CsSnP₃ (R-3m, No. 166) by vdW-DF-cx → volume per atom 30.6 Å3/atom
Pd₃GeSi₂ (P2₁/c, No. 14) by r²SCAN → volume per atom 15.2 Å3/atom
GaSn₃I₅Cl₄ (P-3, No. 147) by HSE06+D3 → volume per atom 35.6 Å3/atom
Al₁₃AsP₁₀S₃ (P3, No. 143) by r2SCAN+rVV10 → volume per atom 20.9 Å3/atom
CuMg₂AlTe₄ (I-42m, No. 121) by r2SCAN+rVV10 → volume per atom 30.1 Å3/atom
Rb2PbBr4 (Pbca) by r2SCAN+rVV10 → volume per atom 39.0 Å3/atom
Nb₂Ag₂Hg₇Pb₅S₄ (P3m1, No. 156) by r²SCAN → volume per atom 24.3 Å3/atom
Cu₃PdSi₄O₁₂ (Pmma, No. 51) by r2SCAN+U+rVV10 → volume per atom 11.5 Å3/atom
ZrSnO4 (P21212) by PBEsol → volume per atom 12.0 Å3/atom
GaCl₃ (C2/m, No. 12) by optB86b-vdW → volume per atom 28.7 Å3/atom [measured: volume 29.31 Å³/atom (diffraction)]
Sr₅CuV₃O₁₃ (P6₃/m, No. 176) by r²SCAN → volume per atom 14.9 Å3/atom
Ag₂₄PoS₇Br₈ (P-1, No. 2) by r2SCANh → volume per atom 23.3 Å3/atom
Ti16Os16Ir16Ga15Ge (I-42m) by r²SCAN → volume per atom 14.2 Å3/atom
Li₂MgSnSe₄ (I-4, No. 82) by r2SCAN+rVV10 → volume per atom 25.4 Å3/atom
YHfSb (P4/nmm, No. 129) by r²SCAN → volume per atom 25.0 Å3/atom
LuScAs₂ (P6₃mc, No. 186) by r²SCAN → volume per atom 22.0 Å3/atom